According to r2SCAN+U, with HSE06's ε∞, Sr2V3O9 in Cc has a static dielectric constant of 13.4. At the r²SCAN level, LaAuTl2 in I4/mmm shows a density of 11.58 g/cm³, an energy above competing phases of 1 meV/atom, a cohesive energy of 3.42 eV/atom and a states at Fermi level of 0.52 per eV per atom. According to r2SCAN with spin-orbit coupling, by independent particles and with the shift to HSE06's gap, 2H-MoTe2 (gap: HSE06, wavelength: 589, thickness: 500) has a spread of the onset of absorption between polarisations with spin-orbit coupling of 0.26 eV, an absorption coefficient at 589 nm with spin-orbit coupling of 33.31 per μm, a limiting solar efficiency of a film 500 nm thick with spin-orbit coupling of 25.3 % and an electronic permittivity by independent particles with spin-orbit coupling of 15.53. At the strained cells' stresses (r2SCAN) level, Be2PbGeAs4 in I-4 shows a longitudinal modulus, as AMSET was given it of 130 GPa. According to Boltzmann equation in the hybrid HSE06, Ca2V3O8 in C2/m (remark: without scattering by spins, k-mesh untested) has a ratio of the best direction's lattice thermal conductivity to the worst's at 300 K by the Boltzmann equation in HSE06 of 1.22, a lattice thermal conductivity in its worst direction at 300 K by the Boltzmann equation in HSE06 of 4.68 W/(m K), a mean lattice thermal conductivity at 300 K by the Boltzmann equation in HSE06 of 5.09 W/(m K) and a mean lattice thermal conductivity in HSE06 at 300 K in grains of 20 nm of 2.67 W/(m K). According to r²SCAN, Sc2Pd3Ga in P-3m1 has a bulk modulus of 132 GPa. At the r²SCAN level, CaRhCu in Pnma shows a calculated band gap of 0.00 eV. According to r²SCAN, Mg3TcN4 in Pmn21 has a root-mean-square Fermi velocity of 0.65 10⁵ m/s, a plasma frequency along a of 0.31 eV, a plasma frequency along b of 0.44 eV and a plasma frequency along c of 0.62 eV. According to r2SCAN+rVV10, Ag2HgGeTe3S in Cm has a volume of 29.0 Å³/atom. According to anisotropic Eliashberg theory in r2SCAN, AlTi3N2 MAX phase has a superconducting temperature by anisotropic Eliashberg theory in r2SCAN, with any correction for spin-orbit coupling of 4.1 K. According to r²SCAN, the (110) surface of Sr2CuGeSi2 in Fmmm has a work function of 3.35 eV. At the AMSET without the carriers' screening of phonons (r2SCAN's bands fitted to HSE06's, with spin-orbit coupling) level, CdI2-type SiS2 shows a mobility of electrons at 900 K by AMSET of 21 cm²/(V s), a peak power factor with electrons at 900 K by AMSET of 32.3 μW/(cm K²), a Seebeck coefficient with 10¹⁹ electrons per cm³ at 900 K by AMSET of -489 μV/K, a peak figure of merit with electrons at 900 K for an assumed lattice of 1.46, a mobility of electrons at 900 K by AMSET along the second-best axis of 30 cm²/(V s) and a rate at which polar phonons scatter electrons in the pure crystal at 900 K of 174.7 per ps. At the r²SCAN level, W2Si in I4/mcm shows a magnetic moment of 0.00 μB/atom. At the rev-vdW-DF2 level, fergusonite YNbO4 in C2/c shows a calculated band gap of 3.59 eV. As measured, it has a band gap of 4.1 eV (powder, absorption edge and luminescence excitation). At the r2SCAN+U with independent particles and HSE06's gap, at long wavelengths level, Nd4Ni3MnO12 in P-1 (gap: HSE06, wavelength: 633, thickness: 200) shows a long-wave refractive index by independent particles of 2.89 and a long-wave birefringence by independent particles of 0.076. According to r2SCAN+DMFT at 600 K with a fixed double counting, Nd3Co13B2 in P6/mmm has a resistivity's change with a tenth of the assumed scattering rate of 28 % and a paramagnet's electronic thermal conductivity at 600 K by DMFT of 16.5 W/(m K). At the r2SCAN+rVV10 level, NiAs-type ScTe shows a ratio of the second-greatest to the greatest of the three principal plasma energies of 0.71, a share of sunlight that a flat surface absorbs of 58 %, a transmittance of daylight through a film 200 nm thick of 1 %, a plasmonic quality −ε1/ε2 at 555 nm of 0.00, a reflectance at 555 nm of 22 % and a contrast of the reflectance between polarisations at 555 nm of 2 points. According to r2SCANh, Ga2AlN3 in Imm2 has a magnetic moment of 0.00 μB/atom. According to r²SCAN, MnFeSi2(102) surface in P21 has a work function of 4.45 eV. At the r2SCAN+rVV10 level, monoclinic ZnP2(10-1) surface shows a surface energy of 0.92 J/m2. According to HSE, ZnAlON in P3m1 has a calculated band gap of 3.83 eV. According to r²SCAN, Ho3Sc2S7 in Cm has a bulk modulus of 89 GPa. At the r2SCAN+rVV10 level, the (213) surface of Ag2HgSnTe4 in I-4 shows a surface energy of 0.42 J/m2. According to r2SCAN, with a whole hole, Mg2NF in I41/amd has a cross-section at the first peak of the N K edge with a whole hole of 1.414 Mb, a first peak of the N K edge with a whole hole of 399.51 eV, a first inflection of the N K edge with a whole hole of 398.9 eV and a tallest peak of the N K edge with a whole hole of 402.9 eV.